Computed values

Calculations on trigonal Sn2TiS3Se3 (P3m1, No. 156) with GW (G0W0@r²SCAN) yield a calculated band gap of 1.14 eV. With rev-vdW-DF2, we obtain for rhombohedral Zn4HgSe2Te3 (R3m, No. 160) (remark: doubtful: the gap is so narrow that the bands may be crossed or inverted) a calculated band gap of 0.10 eV. Calculations on AuAg3In2 (Amm2) with N12 yield a calculated band gap of 0.00 eV. Calculations on orthorhombic AgRu2W (Cmcm, No. 63) with optB88-vdW yield a calculated band gap of 0.00 eV. With optB88-vdW, we obtain for rhombohedral Al5P2As2Bi (R3m, No. 160) (-0.5% isotropic strain within the (0001) plane) a calculated band gap of 0.00 eV. Calculations on trigonal MnCa2I6 (P-31m, No. 162) with DFT-HSE06 yield a calculated band gap of 4.06 eV. With DFT-PBEsol, we obtain for rhombohedral KFrBr2 (R-3m, No. 166) a calculated band gap of 3.94 eV. Calculations on K2NaI3 (Immm) with DD-PBE0 yield a calculated band gap of 6.03 eV. Calculations on rhombohedral tellurium trioxide (R-3c, No. 167) (at 6 GPa) with sX-LDA yield a calculated band gap of 3.07 eV. Experimentally, TeO3 (VF3-type rhombohedral (phase I, beta-TeO3), R-3c) at ambient pressure has a band gap of 3.25 eV (powder). Calculations on MgMnPt2 (Pmmm) (+2.25% uniaxial strain along [110]) with DFT-HSE06 yield a calculated band gap of 0.00 eV. Calculations on tetragonal MnCs2F5 (P4/mmm, No. 123) with DFT-HSE06 yield a calculated band gap of 4.20 eV. With DFT-HSE06, we obtain for tetragonal Rb2SBr4 (I4/mmm, No. 139) a calculated band gap of 3.09 eV.